Computed values

## C28H32CdO9 in C2, under 1.5 GPa
r2SCAN+D3(BJ) results
change in volume: -7.157 %

## TaRh in Pmma
PET-OMAD-S (machine-learned potential) results
energy of formation: -0.5 eV per atom

## SnSi5 in P3m1
PET-OMat-S (machine-learned potential) results
volume: 23 Å³ per atom

## CN in Pnnm
MACE-MPA-0 (machine-learned potential) results
volume: 6 Å³ per atom

## Zr4NbCN4 in R3m
r2SCAN meta-GGA results
volume: 12 Å³ per atom

## ZnCdSe4 in P2_1/c
SCAN+rVV10 results
volume: 22 Å³ per atom

## Ta2NbN3 in P-6
PET-OMat-S (machine-learned potential) results
elastic constant C44: 189.8 GPa
Poisson's ratio (Hill average): 0.255
longitudinal speed of sound in a polycrystal: 6.710 km/s
transverse speed of sound in a polycrystal: 3.847 km/s
elastic Debye temperature: 561.3 K

## PtPd2NiGe4 in Pm, +3% uniaxial strain parallel to [001]
r2SCAN meta-GGA results
calculated band gap: 0.0 eV

## Si in Pm-3n
MACE-MPA-0 (machine-learned potential) results
volume: 14 Å³ per atom
experiment: Si (Fd-3m): volume 20.02 Å³/atom (298 K, diffraction)

## BiAs5Se6Te3 in P3m1
DFT-LDA results
remark: doubtful: it includes the strain energy of another functional's geometry
energy of formation: -0.1 eV per atom

## Ag2HgGeSe2Te2 in P1
ωB97X results
calculated band gap: 4.4 eV

## Y9ZnGa2 in Cmmm
HISS results
calculated band gap: 0.0 eV